Simulation summary

[PBEsol] Ba2PbZn3O6 in C2: energy of mixing from BaZnO2 and PbZnO2 in the P3121 structure = -4.361 meV/atom
[PBEsol] RuRe in R-3m, (10-10) surface, 3.9 Å film: density of states within about 0.2 eV of the Fermi level = 1.320 states/eV per atom
[PBE0@PBE] SnHfS4 in I4_1/a, (110) surface, 6.6 Å film: electron affinity = 5.0 eV
[r²SCAN0] MgCd2ZnS4 in Pm, neutral S interstitial, under -1.2% of biaxial strain in the (001) plane ({10-10} on the underlying hexagonal axes), 32-atom cell: calculated widest gap near the Fermi level = 3.859 eV, calculated gap between filled and empty levels = 3.859 eV
[r2SCAN] NbTaHfC3 in P3m1, (11-20) surface, 4.8 Å film: calculated band gap = 0.0 eV
[LDA] Si3CGe2 in Imm2, (100) surface, 3.6 Å film (remark: doubtful: it includes the strain energy of another functional's geometry): surface energy = 1.1 J/m²
[PET-OMat-S (machine-learned potential)] Al2InTlBr8 in P-1 (remark: doubtful: it includes the strain energy of another functional's geometry): formation energy = -1.1 eV per atom
[LDA] β-indium monoselenide, Bi_{Se} defect, 1 in 16 (remark: doubtful): net spin moment of the cell = 0.141 μB, largest spin moment on one atom = 0.060 μB
[HSE06] ordered Sc0.5Al0.5N in P4/mmm: calculated band gap = 1.8 eV
[PBE] Ti2NCl in P-6m2: volume = 13 Å³ per atom
[PBE+D3(BJ)] α-magnesium chloride: volume = 22 Å³ per atom; vs measured: volume 21.88 Å³/atom (diffraction)
[HSE06+D3(BJ)] Ga2SiTe in P3m1, (11-20) surface, 4.1 Å film: ionization energy = 5.6 eV
[PBE] zinc-blende AlP in F-43m, (110) surface, 7.8 Å film: mean distance to the nearest neighbour = 2.349 Å, distance between the film's outermost nuclei = 6.235 Å, shortest distance between two atoms = 2.339 Å
[PBE] Hf4CP4 in I4/mmm, (100) surface, 6.8 Å film (remark: doubtful: it includes the strain energy of another functional's geometry): surface energy = 0.9 J/m²
[SCAN] TiHfSr2O6 in I4/m (remark: doubtful: it includes the strain energy of another functional's geometry): energy of mixing from SrHfO3 and SrTiO3 in the I4/mcm structure = 7.105 meV/atom
[PBEsol] Sn2Ge2SeS7, freestanding sheet: formation energy = -0.3 eV per atom